Computed values

Within r²SCAN+rVV10, Cs₃Sb₂I₉ (caesium antimony iodide) (P3̄m1) is found to have a density of 4.70 g/cm³, an energy above competing phases of -49 meV/atom and a cohesive energy of 2.53 eV/atom.
GdAc₂O₄Cl (P4/mmm) was studied in r²SCAN+rVV10 (remark: the magnetic order is undecided), where its largest atomic moment equals 6.91 μB, its magnetisation equals 0.53 T and its lead of parallel spins over the best other order equals 0.0 meV per magnetic atom.
In the lab, PbCu2O2 (C2/c) shows a band gap of 1.7 eV (powder, optical measurement). Within DFT-HSE06, PbCu₂O₂ (C2/c) is found to have a calculated least direct gap of 1.67 eV.
Within DFT-r2SCAN, NiSiP₄ (P2/m) is found to have a formation energy of -0.25 eV per atom.